compound & space group & system & measured & theory & V/N [Å³ per atom] \\
\hline
chalcopyrite BeSiN$_2$ & - & uniaxial [001] strain of -0.8% & unstrained BeSiN2 (Pna21): volume = 8.36 Å³/atom (diffraction) & MACE-MPA-0 (machine-learned potential) & 8.4 \\
trigonal cadmium zinc selenide (CdZn$_2$Se$_3$) & P3m1 & - & - & DFT-PBEsol & 24.1 \\
monoclinic Ti$_2$V$_2$CN & C2/m & +0.5% (001) biaxial strain & - & GFN1-xTB (tight binding) & 11.1 \\
Sn3SSeTe & No. 107 & - & - & PET-OMat-S (machine-learned potential) & 29.1 \\